DFT results

Mo2Ir2PtB5 in Imm2, No. 44 | DFT (r2SCAN) | net magnetic moment μ 0.0 Bohr magnetons per atom
AgBi2Se3Cl in P21/m | DFT (PBE) | E_form -0.4 eV atom⁻¹
anti-K2NiF4-type Ca4P2O | r2SCAN+rVV10 | G-modulus 50 GPa | E 120 GPa
TlCoF6 in Fm-3m, No. 225, transition: Néel | r2SCAN+U fit to orders, mean field | mean-field Néel temperature T_N from energy mapping 78 K
NaBiF6 in R-3 | DFT (r2SCAN) | B_0 11 GPa
YFe in I4_1/amd, No. 141 | DFT (r2SCAN) | largest atomic magnetic moment 2.66 Bohr magnetons | magnetisation μ_0M 0.00 T | Fermi-level spin polarization magnitude 0.0 % | energy by which FM order is favored over the best competing order -62 meV per magnetic atom
KCr5Te6Se2 in C2/m, No. 12 | DFT (r2SCAN) | largest atomic magnetic moment 3.09 Bohr magnetons | magnetisation μ_0M 0.48 T | energy by which FM order is favored over the best competing order 9 meV per magnetic atom
Rb2PtSe2 in Immm, No. 71 | hybrid DFT (HSE06) | calculated bandgap 2.1 eV
magnesium antimonide in P-4m2, No. 115 | BEEF-vdW | average volume per atom 30 Å^3/atom [expt.: Mg3Sb2 (P-3m1): volume 26.18 Å³/atom (diffraction)]
Nb9C8S2 in P-6m2, No. 187 | DFT (PBE) | net magnetic moment μ 0.0 Bohr magnetons per atom
Co2Al2Si in P-4c2 | DFT (PBE) | average volume per atom 13 Å^3/atom
titanium(III) sulfide in R-3, No. 148 | DFT (r2SCAN) | E_form -1.6 eV atom⁻¹
Cu2ZnTiSe4 in I-42m, No. 121 | DFT (r2SCAN) | E_form -0.7 eV atom⁻¹
CaNp2B6 in P6/mmm, No. 191 | DFT (r2SCAN) | average volume per atom 12 Å^3/atom
K4SrAs2 in R-3m, No. 166 | hybrid DFT (HSE06) | calculated bandgap 0.0 eV
MnSe in P63/mmc | DFT (PBE) | largest atomic magnetic moment 4.04 Bohr magnetons | magnetisation μ_0M 0.00 T | Fermi-level spin polarization magnitude 15 % | energy by which FM order is favored over the best competing order -237 meV per magnetic atom
cubic spinel germanium nitride | AFQMC on cohesion (against r2SCAN) | AFQMC correction to the cohesive energy 0.12 eV atom⁻¹
chromium sulfide chloride in P3m1, No. 156 | r2SCAN+rVV10 | E_form -1.3 eV atom⁻¹
KMn3O6 in Cm, No. 8, transition: Néel | r2SCAN+U fit to orders, mean field | mean-field Néel temperature T_N from energy mapping 125 K
Sr3Br2F4 in I4/mmm | hybrid DFT (HSE06) | average volume per atom 20 Å^3/atom
CePtIn4 in Cmcm, No. 63 | DFT (r2SCAN) | calculated density 9.23 g/cm3 | E_hull (compound itself excluded from the hull) 2 meV/atom | cohesive energy 3.86 eV atom⁻¹ | density of states at the Fermi energy 0.36 per eV per atom
rubidium peroxide in Immm, No. 71 | r2SCAN+rVV10 | E_form -1.2 eV atom⁻¹ [expt.: formation enthalpy -472 kJ/mol (298 K)]
NbSCl3 in P2/c, No. 13 | r2SCAN+rVV10 | average volume per atom 24 Å^3/atom
WSBr in F-43m, No. 216 | r2SCAN+rVV10 | net magnetic moment μ 0.0 Bohr magnetons per atom
Cs2KFe2S4 in C2/m, No. 12 | DFT (r2SCAN) | calculated density 3.32 g/cm3 | E_hull (compound itself excluded from the hull) 14 meV/atom | cohesive energy 3.72 eV atom⁻¹
TlCu2TiF9 in Cmm2, No. 35 | DFT (r2SCAN) | average volume per atom 15 Å^3/atom
lithium gallium selenide in I-42d, No. 122, gap: HSE06, wavelength: 589, thickness: 500 | r2SCAN with independent particles and HSE06's gap, where absorption reaches 1 per μm | photon energy at which the absorption coefficient reaches 1 μm⁻¹ 3.15 eV
YCo2B2 in P-1, No. 2, NM calculation | DFT (PBE) | G-modulus 77 GPa | E 201 GPa
CsLiZnSe2 in I-4m2, No. 119 | hybrid DFT (HSE06) | calculated bandgap 3.0 eV
NaCoPdF6 in R3, No. 146 | r2SCAN+U | average volume per atom 13 Å^3/atom
CrRuP4 in P2/m | hybrid DFT (HSE06) | calculated minimum direct band gap 1.18 eV
Hf6NiPd2 in I4/mcm, No. 140 | DFT (PBE) | G-modulus 15 GPa | E 45 GPa